{"formula": "Sc4MgIn3", "sg": "I4/mmm", "case": "(110) surface", "xc": "DFT-r2SCAN", "specific surface energy [J m-2]": 1.17}
{"formula": "K3SbS3", "sg": "P2_13", "xc": "DFT-r2SCAN", "bulk modulus B [GPa]": 18}
{"formula": "PtSbTe", "sg": "P3m1", "case": "spin-orbit: if heavy", "xc": "Ziman's formula (on r²SCAN's electron-phonon coupling, with PBEsol's spin-orbit correction)", "temperature coefficient of the phonon-limited resistivity at 300 K (r2SCAN, with any spin-orbit correction) [% per K]": 0.345}
{"formula": "VS3", "sg": "P2_1/m", "xc": "Boltzmann equation in r²SCAN+rVV10", "remark": "without scattering by spins", "lattice thermal conductivity anisotropy κ_max/κ_min at 300 K (dispersion-corrected r2SCAN)": 10.5, "smallest principal value of the lattice thermal conductivity tensor at 300 K from the Boltzmann transport equation with r²SCAN [W/m-K]": 1.25, "orientation-averaged phonon thermal conductivity at 300 K from r²SCAN Boltzmann transport calculations [W/m-K]": 7.91}
{"formula": "L21 AlZrCo2", "xc": "r²SCAN, at 300 K with vibrations", "V(300 K) from r2SCAN with phonon contributions [Å³ per atom]": 14.18}
{"formula": "GaZrCu2", "sg": "P6_3/mmc", "xc": "anisotropic Eliashberg theory in r²SCAN", "anisotropic Eliashberg T_c (r2SCAN, with any spin-orbit correction) [K]": 0.5}
{"formula": "Nd3CuGa3", "sg": "C2/m", "xc": "DFT-r2SCAN", "heat of formation [eV per atom]": -0.60}
{"formula": "ordered Ta0.2Nb0.8C", "sg": "Immm", "xc": "DFT-r2SCAN", "heat of formation [eV per atom]": -0.65}
{"formula": "AgSbTe", "sg": "Pnma", "case": "(100) surface plane", "xc": "DFT-r2SCAN", "vacuum work function [eV]": 4.51}
{"formula": "chalcopyrite ZnSiAs2", "sg": "I-42d", "experiment": "smallest direct gap = 2.13 eV (300 K, A transition, electroreflectance)", "xc": "evGW0 from r²SCAN", "lowest direct quasiparticle bandgap at the evGW₀ level [eV]": 1.98}
{"formula": "trigonal MoTl2O4", "xc": "DFT-HSE06", "theoretical direct band gap [eV]": 4.25}
{"formula": "MgCdTe2", "sg": "P-4m2", "xc": "perturbation theory (r²SCAN)", "electronic relative permittivity ε_el provided to AMSET": 6.0}
{"formula": "Ti3SiN2", "sg": "P6_3/mmc", "xc": "phonons alone in r²SCAN, at 300 K", "electron mean free path λ at 300 K (r2SCAN, with any SOC correction) [nm]": 3.5, "resistivity due to electron-phonon scattering at 300 K [μΩ cm]": 52.74}
{"formula": "In7Pt3", "sg": "Im-3m", "xc": "r²SCAN with the coupling to phonons", "electronic specific heat coefficient γ calculated with r2SCAN [mJ/(mol K²)]": 6.29}
{"formula": "MoHgO4", "sg": "C2/c", "xc": "HSE06, with r²SCAN's spin-orbit correction", "theoretical energy gap of the photodiode's absorbing layer [eV]": 3.53}
{"formula": "VMg3O4", "sg": "P2/c", "xc": "Boltzmann equation in r²SCAN+U", "remark": "without scattering by spins", "κ_lat anisotropy ratio (max/min) at 300 K from BTE calculations using r2SCAN with a Hubbard U correction": 1.34, "smallest principal value of the lattice thermal conductivity tensor at 300 K from the Boltzmann transport equation with r²SCAN+U [W/m-K]": 19.63, "r2SCAN+U BTE lattice thermal conductivity κ_lat at 300 K, averaged over x, y and z [W/m-K]": 23.20, "orientationally averaged lattice contribution to the thermal conductivity for a crystallite size of 20 nm at 300 K (DFT+U, r2SCAN functional) [W/m-K]": 8.6}
{"formula": "Al4La3Si6", "sg": "P-3m1", "xc": "DFT-r2SCAN", "bulk modulus B [GPa]": 78}
{"formula": "PbSc3S", "sg": "Cmcm", "xc": "the Boltzmann equation for a metal (on r²SCAN's electron-phonon coupling, with PBEsol's spin-orbit correction)", "electron mean free path λ at 300 K (r2SCAN, with any SOC correction) [nm]": 2.6, "ρ_ph(300 K) from r2SCAN with any SOC correction [μΩ cm]": 87.46, "r2SCAN resistivity of a square wire of width 8 nm at 300 K, including any spin-orbit correction [μΩ cm]": 55.8, "electron Drude lifetime τ_D at T = 300 K from r2SCAN, with spin–orbit correction if any [fs]": 7.0, "maximum-to-minimum directional resistivity ratio": 3.86, "ρ_ph(300 K) along the most conductive axis [μΩ cm]": 49.39}
{"formula": "anosovite-type Ta3N5", "case": "(110) surface plane", "experiment": "Ta3N5 (orthorhombic, Cmcm): ionisation energy = 6.2 eV (nanostructure, UPS)", "xc": "DFT-r2SCAN", "ionisation energy [eV]": 5.71}
{"formula": "TaCu3TeSe2S", "sg": "Cm", "xc": "ensemble Monte Carlo (on r²SCAN's valleys corrected by HSE06)", "electron drift velocity reduction from E_peak to 2E_peak [%]": 8, "peak drift velocity v_p of electrons [10⁷ cm/s]": 0.30, "electric field to reach 90% of the maximum electron drift velocity [kV/cm]": 48, "Monte Carlo electron mobility along the field [cm²/(V s)]": 110, "electron ⟨E⟩ at 100 kV/cm [eV]": 0.114, "transient electron drift velocity averaged over the initial 50 nm at 100 kV/cm [10⁷ cm/s]": 0.32}
{"formula": "Tb3AlS6", "sg": "Cmc21", "case": "(110) surface", "xc": "r²SCAN+rVV10", "remark": "4f levels left out", "ionisation energy [eV]": 5.16}
{"formula": "GaNa5Ge2", "sg": "P2_1/m", "xc": "DFT-HSE06", "theoretical energy gap [eV]": 0.39}
{"formula": "InSc2N", "sg": "P6_3/mmc", "xc": "G₀W₀@r²SCAN", "hot-electron lifetime at 2 eV (G0W0) [fs]": 4.4, "electron IMFP at 2 eV (G0W0) [nm]": 1.7, "electron IMFP at 5 eV (G0W0) [nm]": 0.3, "G0W0 quasiparticle lifetime of holes 2 eV below the Fermi level [fs]": 3.8, "inelastic scattering length of holes at 2 eV in the G0W0 approximation [nm]": 2.3}
{"formula": "In2Ti6Si2O49P12", "sg": "R-3", "xc": "DFT-HSE06", "theoretical direct band gap [eV]": 4.49}
{"formula": "hexagonal MgB2", "experiment": "shear modulus = 115.6 GPa (polycrystal, 295 K, resonant ultrasound spectroscopy), Young's modulus = 273.5 GPa (ceramic, resonant ultrasound spectroscopy)", "xc": "r²SCAN+rVV10", "elastic shear modulus [GPa]": 129, "Young's modulus E [GPa]": 303}
{"formula": "Zn2SiS4", "sg": "I-42m", "case": "gap: HSE06, wavelength: 193, period: 100, width: 30, height: 150", "xc": "an index that was given by hand", "remark": "with an index that was given by hand", "wire-grid extinction ratio (ER) at λ = 193 nm [dB]": 37.0, "TM transmittance of the wire-grid polarizer at 193 nm [%]": 25, "refractive index n of the film at 193 nm": 2.41, "k (film, λ = 193 nm)": 1.35}
{"formula": "Sn3CoTc2", "sg": "Cmmm", "xc": "DFT-r2SCAN", "net spin moment [μB per atom]": 0.00}
{"formula": "Sn2Rh2Sr", "sg": "P4/nmm", "xc": "r²SCAN+rVV10", "volume per atom [Å³ per atom]": 21.9}
{"formula": "stannite CdCu2SiTe4", "xc": "HSEsol", "ε_inf": 9.18, "wavenumber of the lowest optical phonon at the Γ point [1/cm]": 46, "wavenumber of the highest vibrational mode at the Brillouin zone center with TO–LO splitting [1/cm]": 383}
{"formula": "Zr5GeSb3", "sg": "P6_3/mcm", "xc": "r²SCAN, from the Fermi surface", "average plasma frequency ω_p [eV]": 2.74}
{"formula": "anorthite (Al2CaSi2O8)", "sg": "P-1", "experiment": "bulk modulus = 80 GPa (anorthite, single crystal, high-pressure X-ray diffraction)", "xc": "r²SCAN+rVV10", "bulk modulus B [GPa]": 92}
{"formula": "ordered MgGeAs1.5P0.5", "sg": "C2", "xc": "strained cells' levels (r²SCAN, without spin-orbit coupling)", "valence-band deformation potential [eV]": 1.7}